{"formula": "RhIr2Al3", "sg": "P4/mmm", "xc": "PBEsol", "remark": "without LO-TO splitting", "highest-frequency Γ mode without LO–TO splitting [cm-1]": 428}
{"formula": "Ga6AsP3Sb2", "sg": "P1", "xc": "r²SCAN", "remark": "without LO-TO splitting", "highest-frequency Γ mode without LO–TO splitting [cm-1]": 362}
{"formula": "SnHgLi2SeTe3", "sg": "Cm", "case": "+0.8% uniaxial strain along [010]", "xc": "PBEsol", "remark": "without LO-TO splitting", "highest-frequency Γ mode without LO–TO splitting [cm-1]": 371}
{"formula": "Ti2BN", "sg": "Cmcm", "case": "+0.75% shear strain between [100] and [010]", "xc": "r²SCAN", "remark": "without LO-TO splitting", "highest-frequency Γ mode without LO–TO splitting [cm-1]": 808}
{"formula": "wurtzite GaN", "sg": "P6_3mc", "case": "-1.2% uniaxial strain along [1-100]", "xc": "r²SCAN", "remark": "without LO-TO splitting", "highest-frequency Γ mode without LO–TO splitting [cm-1]": 698, "measured": "unstrained GaN (P63mc): highest zone-centre phonon 692 cm⁻¹ (300 K, inelastic x-ray scattering)"}
{"formula": "NiHfSi", "sg": "Pnma", "xc": "PET-OMAD-S (machine-learned potential)", "remark": "without LO-TO splitting", "highest-frequency Γ mode without LO–TO splitting [cm-1]": 398}
{"formula": "RbBrF2", "sg": "R-3m", "xc": "r2SCAN+D3(BJ)", "remark": "without LO-TO splitting", "highest-frequency Γ mode without LO–TO splitting [cm-1]": 460}
{"formula": "AlB4N5", "sg": "Imm2", "case": "at 3 GPa", "xc": "PBEsol", "remark": "without LO-TO splitting", "highest-frequency Γ mode without LO–TO splitting [cm-1]": 1150}
{"formula": "Ga4PtIr3", "sg": "P4/mmm", "xc": "PBEsol", "remark": "without LO-TO splitting", "highest-frequency Γ mode without LO–TO splitting [cm-1]": 251}
{"formula": "AgTiF6", "sg": "P-1", "xc": "HSE06", "remark": "without LO-TO splitting", "highest-frequency Γ mode without LO–TO splitting [cm-1]": 657}
{"formula": "ZnHfSb", "sg": "P4/nmm", "xc": "r²SCAN", "remark": "without LO-TO splitting", "highest-frequency Γ mode without LO–TO splitting [cm-1]": 190}
{"formula": "Sn5PbSe6", "sg": "C2/m", "xc": "r²SCAN", "remark": "without LO-TO splitting", "highest-frequency Γ mode without LO–TO splitting [cm-1]": 144}
{"formula": "Y2ZrC3", "sg": "I4/mmm", "xc": "HSE06", "remark": "without LO-TO splitting", "highest-frequency Γ mode without LO–TO splitting [cm-1]": 532}
{"formula": "SnAlCuSe4", "sg": "I-4", "case": "+2% biaxial strain in the (001) plane, other dimensions held", "xc": "PBEsol", "remark": "without LO-TO splitting", "highest-frequency Γ mode without LO–TO splitting [cm-1]": 333}
{"formula": "Ni4RhTa", "sg": "F-43m", "case": "+1.5% biaxial strain in the (001) plane, other dimensions held", "xc": "PBEsol", "remark": "without LO-TO splitting", "highest-frequency Γ mode without LO–TO splitting [cm-1]": 417}
{"formula": "CdNaTlO2", "sg": "C2/m", "xc": "r²SCAN", "remark": "without LO-TO splitting", "highest-frequency Γ mode without LO–TO splitting [cm-1]": 511}